Computed values

formula  symmetry  method  remark  result  observed
In₂Ga₇AlAs₁₀  #1  HSE  -  theoretical least direct gap 1.33 eV; theoretical band gap with spin-orbit coupling 1.21 eV  -
CuGaGe₂N₄  #82  r²SCAN  -  theoretical least direct gap 0.64 eV  -
Cs3BAs2  C2/c  HSE  -  theoretical least direct gap 2.39 eV  -
ScIn₃S₆  #146  HSE  -  theoretical least direct gap 2.43 eV  -
AgVMoTeO₈  #13  HSE  -  theoretical least direct gap 3.14 eV  -
RbTiO3  P-1  HSE  -  theoretical least direct gap 4.67 eV; theoretical band gap with spin-orbit coupling 4.65 eV  -
Pb₃HfO₈  #3  HSE  -  theoretical least direct gap 1.82 eV  -
Ca₂PbY₂O₄(BO₃)₂  #14  HSE  -  theoretical least direct gap 3.83 eV  -
SnHPO₃  #9  HSE  -  theoretical least direct gap 4.64 eV  -
Al₂VO₅  #63  HSE  -  theoretical least direct gap 2.27 eV; density 3.85 g/cm³; energy above competing phases 27 meV/atom  -
TlSr2Cr2OsO12  C2/c  HSE  -  theoretical least direct gap 0.78 eV  -
Ga₂OSe₂  #166  HSE  -  theoretical least direct gap 2.80 eV; theoretical band gap with spin-orbit coupling 2.66 eV  -
Ca₉In₂O₁₂  #2  HSE  -  theoretical least direct gap 4.80 eV  -
Cs₂Ge₂SiO₇  #2  HSE  -  theoretical least direct gap 4.91 eV  -
CeBiMg₂Mo₆O₂₄  #4  HSE  -  theoretical least direct gap 2.14 eV  -
Na2BaCuGaSi3  Pmn21  HSE  -  theoretical least direct gap 0.71 eV; theoretical band gap with spin-orbit coupling 0.60 eV  -
ordered CaTe₀.₅Se₀.₅  #227  HSE  -  theoretical least direct gap 2.37 eV; theoretical band gap with spin-orbit coupling 2.12 eV  -
Al₅As₃S₃  #24  HSE  -  theoretical least direct gap 2.62 eV; theoretical band gap with spin-orbit coupling 2.50 eV  -
Ba₂As₇I  #198  HSE  -  theoretical least direct gap 2.30 eV  -
ThAl₄C₄  #87  r²SCAN  -  theoretical least direct gap 0.57 eV  -
Bi₂GeO₅  #36  HSE  -  theoretical least direct gap 3.87 eV; theoretical band gap with spin-orbit coupling 3.60 eV; density 7.96 g/cm³; energy above competing phases 20 meV/atom  Bi2GeO5 (orthorhombic, Cmc21): optical gap 3.35 eV (powder, nanostructure, from absorption edge near 370 nm, nanosheet microflowers, UV-vis diffuse reflectance)
Ba₄Ta₂S₉  #13  r²SCAN  -  theoretical least direct gap 1.82 eV  -
pyrochlore Y2Ge2O7  Fd-3m  HSE  -  theoretical least direct gap 5.40 eV; theoretical band gap with spin-orbit coupling 5.29 eV; density 5.97 g/cm³; energy above competing phases 11 meV/atom  -
Pr₂Ti₂O₅S₂  #139  HSE  4f levels left out  theoretical least direct gap 2.05 eV  -
TiSn₂O₄  #135  HSE  -  theoretical least direct gap 2.03 eV; theoretical band gap with spin-orbit coupling 1.98 eV  band gap 1.5 eV (powder, surface photovoltage spectroscopy), optical gap 1.5 eV (roughly, the onset of the photovoltage, at an unstated temperature, by surface photovoltage spectroscopy, on a powder)
Ga₂GeO₅  #62  r²SCAN  -  theoretical least direct gap 3.24 eV  -
V₂S₃  #11  HSE  -  theoretical least direct gap 1.18 eV  -
Li₂ThI₆  #150  HSE  -  theoretical least direct gap 3.85 eV; theoretical band gap with spin-orbit coupling 3.54 eV  -
B-Nb₂O₅  -  HSE  -  theoretical least direct gap 4.25 eV  Nb2O5 (orthorhombic, Pbam): band gap 3.5 eV
kesterite Cu₂CdGeS₄  #82  HSE  -  theoretical least direct gap 1.67 eV  Cu2CdGeS4 (orthorhombic, Pmn21): band gap 2.05 eV
Fe₂MoO₆  #136  r²SCAN+U  -  theoretical least direct gap 1.96 eV  -
AgCuAl₂Te₄  #82  HSE  -  theoretical least direct gap 2.07 eV  -